{"formula": "(112̄0)-oriented ferroelectric NbLiO₃ surface", "sg": "R3c", "case": "10.3 Å thick layer", "xc": "PBEsol", "calculated E_gap [eV]": 3.1, "lab value": "bulk NbLiO3 (trigonal, R3c): band gap = 4.0 eV"}
{"formula": "InAlPAs", "sg": "P3m1", "xc": "PBE", "calculated maximum bandgap in the neighbourhood of the Fermi energy [eV]": 0.666, "calculated HOMO-LUMO gap [eV]": 0.666}
{"formula": "(010)-oriented C54 TiGe₂ surface", "sg": "Fddd", "case": "10.7 Å thick layer", "xc": "PBEsol", "E_vac − E_F [eV]": 4.6}
{"formula": "(112̄0)-oriented ordered Mg₀.₇₅Zn₀.₂₅O surface", "sg": "R3̄m", "case": "7.6 Å thick layer", "xc": "PBE", "electron affinity (EA) [eV]": 3.4}
{"formula": "(101̄0)-oriented wurtzite AlN surface", "case": "16.3 Å thick layer", "xc": "r2SCAN", "remark": "doubtful: it includes the strain energy of another functional's geometry", "surface energy σ [J/m²]": 2.4}
{"formula": "InSc2Al2N5", "sg": "C2/m", "xc": "PET-OMAD-S (machine-learned potential)", "mean atomic volume [Å³ per atom]": 10}
{"formula": "(112̄0)-oriented Tl₃AsSe₃ surface", "sg": "R3m", "case": "14.6 Å thick layer", "xc": "HSE06@PBE", "calculated minimum direct energy gap [eV]": 1.342, "lab value": "bulk Tl3AsSe3 (R3m): band gap = 1.3 eV"}
{"formula": "(100)-oriented In₂CuAgS₄ surface", "sg": "I4̄", "case": "5.6 Å thick layer", "xc": "r2SCAN", "remark": "doubtful: it includes the strain energy of another functional's geometry", "surface energy σ [J/m²]": 0.9}
{"formula": "ScAlN2", "sg": "R-3m", "case": "(11-20) surface, 6.1 Å film", "xc": "PBE", "IP [eV]": 4.0}
{"formula": "Ni₃Co₄Fe₇", "sg": "P4/mmm", "case": "Cu substituting for Fe (site 3 of 4), 14.3% Cu doping", "xc": "PBEsol", "density of electronic states g(E) within roughly 0.4 eV on either side of the Fermi level [states/eV per atom]": 0.919, "DOS spin polarization near E_F [%]": -61.64, "total spin magnetic moment of the cell [Bohr magnetons]": 25.09, "maximum spin magnetic moment on a single atom [Bohr magnetons]": 2.760}
{"formula": "MoWTi₂Si₄", "sg": "Pmm2", "case": "Sb substituting for Si (next to 2 Mo, 6 Si, 3 Ti and 1 W), 12.5% Sb doping", "xc": "LAK", "density of electronic states g(E) within roughly 0.4 eV on either side of the Fermi level [states/eV per atom]": 0.463}
{"formula": "(010)-oriented Mo₂Ta₃ surface", "sg": "Fmmm", "case": "9.2 Å thick layer", "xc": "PBEsol", "mean nearest-neighbour distance [angstrom]": 2.720, "slab thickness between the outermost nuclei [angstrom]": 6.863, "min. internuclear distance [angstrom]": 2.685}
{"formula": "ordered Mg₀.₄Zn₀.₆O", "sg": "R3m", "xc": "PBEsol", "remark": "doubtful", "mean electronic dielectric constant ε_∞": 4.136, "n_avg (long-wavelength limit, mean over directions)": 2.034}
{"formula": "IrCdSr₃O₆", "sg": "R3̄c", "case": "Fe substituting for Ir, 1-in-4 replacement", "xc": "LDA", "maximum spin magnetic moment on a single atom [Bohr magnetons]": 1.621}
{"formula": "ordered TiS₀.₅Se₁.₅", "sg": "P3m1", "case": "Te substituting for Se (site 2 of 3), 1-in-12 replacement", "xc": "LDA", "density of electronic states g(E) within roughly 0.4 eV on either side of the Fermi level [states/eV per atom]": 0.330}
{"formula": "(112̄0)-oriented ordered In₀.₅Al₀.₅N surface", "sg": "P3m1", "case": "5.0 Å thick layer", "xc": "PBE+D3", "electron affinity (EA) [eV]": 4.4}
{"formula": "ZrSiSe", "sg": "P4/nmm", "case": "(100) surface, 12.6 Å film", "xc": "LDA", "E_vac − E_F [eV]": 4.8}
{"formula": "Zr₂HfN₃", "sg": "P3̄m1", "case": "neutral Hf antisite on the Zr site (site 2 of 2), cell size N_atoms = 36", "xc": "PBE", "average displacement of first-nearest-neighbor atoms away from the defect site [angstrom]": -0.022, "displacement d_max of the most displaced host atom [angstrom]": 0.023}
{"formula": "(112̄0)-oriented WC-type NbN surface", "case": "13.2 Å thick layer", "xc": "PW91", "calculated E_gap [eV]": 0.0, "lab value": "bulk NbN (Fm-3m): band gap = 0 eV (a metal, no gap)"}
{"formula": "MgZnO2", "sg": "P3m1", "case": "neutral Mg-on-Zn antisite, 36-atom cell, from the pure elements", "xc": "PBE+D3(BJ)", "remark": "doubtful: it includes the strain energy of another functional's geometry", "formation energy E_f [eV]": -2.3}
{"formula": "Nb₂ScYSe₁₂", "case": "2D form", "xc": "MS2", "remark": "doubtful", "E_vac − E_F [eV]": 5.6}
{"formula": "(010)-oriented SnHfO₄ surface", "sg": "P2₁/c", "case": "4.8 Å thick layer", "xc": "PBEsol", "electron affinity (EA) [eV]": 5.4}
{"formula": "trirutile Fe₂TeO₆", "xc": "PBE+U", "remark": "not the ground state", "density of electronic states g(E) within roughly 0.4 eV on either side of the Fermi level [states/eV per atom]": 0.128, "DOS spin polarization near E_F [%]": 14.77, "maximum spin magnetic moment on a single atom [Bohr magnetons]": 4.155, "lab value": "ordered moment = 4.19 μB (powder, for Fe, 4.2 K, neutron diffraction)"}
{"formula": "PtRbCsI₆", "sg": "F4̄3m", "xc": "LDA", "heat of formation [eV per atom]": -1.2}
{"formula": "In2Ga3Sb5", "sg": "Imm2", "case": "(100) surface, 8.9 Å film", "xc": "r2SCAN", "calculated E_gap [eV]": 0.9, "lab value": "bulk Ga0.6In0.4Sb (alloy, F-43m): band gap = 0.4 eV (polycrystal, 300 K, electrical and optical)"}
{"formula": "ZnSiO3", "sg": "C2/m", "case": "(001) surface, 11.0 Å film", "xc": "HSE06@PBE", "IP [eV]": 9.1}
{"formula": "NiClI", "sg": "R3m", "case": "2D form, number of layers: 1", "xc": "revPBE", "remark": "doubtful", "electron affinity (EA) [eV]": 4.6}
{"formula": "(010)-oriented MoWC surface", "sg": "Pna2₁", "case": "6.1 Å thick layer", "xc": "r2SCAN", "calculated E_gap [eV]": 0.0}
{"formula": "(001)-oriented monoclinic WNiO₄ surface", "case": "9.9 Å thick layer", "xc": "LAK", "maximum spin magnetic moment on a single atom [Bohr magnetons]": 1.705}
{"formula": "(010)-oriented ordered Ga₀.₅Al₀.₅Sb surface", "sg": "Cm", "case": "8.4 Å thick layer", "xc": "PBE", "surface energy σ [J/m²]": 0.4}
{"formula": "In₂CS", "sg": "R3m", "xc": "PBE", "mean atomic volume [Å³ per atom]": 21}
{"formula": "alpha-SnO", "sg": "P4/nmm", "case": "F substituting for O, 1-in-16 replacement", "xc": "LDA", "remark": "doubtful: it includes the strain energy of another functional's geometry", "substitution energy [eV]": -0.3}